{"compound": "Na3Co(CO3)2Cl", "space_group": "Fd-3", "measured": "volume 13.18 Å³/atom (123 K, diffraction)", "method": "r2SCAN+U", "atomic volume [Å³/atom]": 13}
{"compound": "calcium magnesium selenide (CaMg5Se6)", "space_group": "C2/m", "method": "r2SCAN meta-GGA", "r²SCAN bandgap excluding SOC [eV]": 2.83}